DFT results

Formula; Symmetry; Case; measured; Method; Remark; Result
Ti3ON3(310); I-43m, #217; -; -; r²SCAN; -; surface energy 1.4 J/m²
AgIn2AsS2; I-4m2; -; -; HSEsol; without LO-TO splitting; highest zone-center phonon 308 cm⁻¹
Sr2Bi2Te5; P-3m1, #164; temperature: 600, carriers: electrons, doping: 19; -; r2SCAN's bands with HSE06's correction to the gap (without spin-orbit coupling); -; calculated band gap of the bands used 1.08 eV
Ca4InGe4; C2/c; -; -; r²SCAN; -; volume 24 Å³ per atom
Ba3BiBr2; Immm, #71; -; -; r2SCAN+rVV10; -; "highest zone-centre line's slope with pressure 7.65 cm⁻¹ per GPa; highest zone-centre line's Grüneisen parameter 1.66; highest Raman-active line's slope with pressure 8.56 cm⁻¹ per GPa; least Grüneisen parameter of a zone-centre line above 50 cm⁻¹ 1.15; bulk modulus under hydrostatic pressure 26 GPa; highest vibration at Γ, without the longitudinal shift 122 cm⁻¹"
Sc2InS4(111); Fd-3m, #227; -; -; r²SCAN; -; surface energy 0.5 J/m²
Ca2NH; Fd-3m, #227; -; -; HSE06; -; calculated least direct gap 2.48 eV
Pt2S3; Cmmm, #65; -; -; HSE06; -; calculated band gap 0.0 eV
Pd4SnSb3(100); Imm2, #44; -; -; r²SCAN; -; work function 4.7 eV
BiGaO3; Pcca, #54; -; -; AMSET without the carriers' screening of phonons (r2SCAN's bands fitted to HSE06's, with spin-orbit coupling); -; "mobility of electrons at 900 K by AMSET 8 cm²/(V s); peak power factor with electrons at 900 K by AMSET 2.1 μW/(cm K²); Seebeck coefficient with 10¹⁹ electrons per cm³ at 900 K by AMSET -310 μV/K; peak figure of merit with electrons at 900 K for an assumed lattice 0.16; mobility of electrons at 900 K by AMSET along the second-best axis 8 cm²/(V s); rate at which polar phonons scatter electrons in the pure crystal at 900 K 521.5 per ps"
ZrNiSi; Pnma, #62; -; -; r²SCAN; -; "shear modulus 108 GPa; Young's modulus 267 GPa"
Ba2PtAl; Amm2; spin-orbit: if heavy; -; Eliashberg theory (on r2SCAN's linear response, with PBEsol's spin-orbit correction); -; "superconducting temperature by isotropic Eliashberg theory in r2SCAN, with any correction for spin-orbit coupling 1.8 K; superconducting temperature by anisotropic Eliashberg theory in r2SCAN, with any correction for spin-orbit coupling 1.9 K; electron-phonon coupling λ in r2SCAN, with any correction for spin-orbit coupling 0.70; logarithmic mean energy of the phonons that couple in r2SCAN, with any correction for spin-orbit coupling 6.5 meV; Sommerfeld coefficient γ in r2SCAN, with any correction for spin-orbit coupling 13.37 mJ/(mol K²); London penetration depth without defects in r2SCAN, with any correction for spin-orbit coupling 84 nm"
spinel MnCr2O4; -; -; bulk modulus = 212 GPa (powder, 300 K, synchrotron XRD in helium-loaded diamond-anvil cell); r2SCAN+U+rVV10; -; bulk modulus 192 GPa
CaPb3Se4(201); Cmmm, #65; -; -; r²SCAN; -; surface energy 0.3 J/m²
Ru2MnAl; Fm-3m, #225; -; -; r²SCAN; -; bulk modulus 221 GPa
BaMg2O3; Cmc21; -; -; r²SCAN; -; volume 15 Å³ per atom